DFT results

Task: estimate the PBEsol result for Ni₃Rh₂Fe₃Mn₂ (P4/mmm).
Answer: lowest optical phonon at the zone centre (negative if imaginary) 65.64 cm⁻¹

Q: What does HSE06+D3(BJ) give for C₆N₆O₃ (P2₁) (remark: doubtful)?
A: The hole mass (harmonic mean over directions) is 4.982 m_e.

Task: estimate the mBJ result for GeZrO₃ (Pm3̄m).
Answer: median energy of the optical transitions 5.481 eV

When SnCaO3 (Pm-3m) is measured, the volume is 10.97 Å³/atom (diffraction).
Task: estimate the HSE06 result for SnCaO₃ (P4/mbm).
Answer: volume 12.6 Å³/atom